First-principles data

rev-vdW-DF2 gives GeBi$_2$Sb$_2$Te$_7$ (space group #156) (+0.5% (0001) biaxial strain) a strain normal to the (0001) plane of -0.560 %.
GGA-PBEsol predicts that a nanosheet of TiPt$_2$S$_2$Se$_4$ (-2% uniaxial strain along the shortest lattice vector) has a mean electron effective mass of 0.77 electron masses.
GW (G0W0@PBE) gives rock-salt MgS (uniaxial strain ∥ [001]: -1%) a computed band gap of 4.19 eV.
PBE0 predicts that InGa$_2$P$_3$ (space group #156) has a computed band gap of 2.20 eV.
GGA-PBEsol predicts that ScTlMo2O8 (space group P-3m1) (remark: doubtful) has a mean electron effective mass of 1.30 electron masses.
Experiment gives GdAl3B4O12 (R32) a = 9.301, c = 7.257 Å (diffraction). PBE+U predicts that huntite-type GdAl$_3$B$_4$O$_{12}$ has a lattice constant a of 9.385 Å and a lattice constant c of 7.342 Å.
DFT-LDA predicts that SnVGe2 (space group P-4m2) (on the lattice of SnSiGe2) has a density of states within about 0.2 eV of the Fermi level of 0.782 states/eV per atom, a mean Fermi velocity of 2.463 10⁵ m/s, a spin polarisation near the Fermi level of 56.99 % and a largest spin moment on one atom of 0.719 μB.
GGA-PBEsol gives Hf2N2O (space group I4/mmm) (remark: doubtful) a volume of 17.0 Å³ per atom.
DFT-LDA predicts that CeZr (space group #166) has a computed band gap of 0.00 eV.
When GeBi4Te7 (P-3m1) is measured, the band gap is 0.21 eV (powder, temperature dependence of resistivity in the intrinsic region). rev-vdW-DF2 predicts that GeBi4Te7 (space group P-3m1) has a computed smallest direct gap of 0.398 eV.
WC predicts that Al (remark: doubtful) has a mean Fermi velocity of 14.99 10⁵ m/s.
GGA-PBEsol predicts that NbHf$_2$C$_2$N (space group #156) has a resistivity times mean free path, ρλ (along c) of 18.78 10⁻¹⁶ Ω m².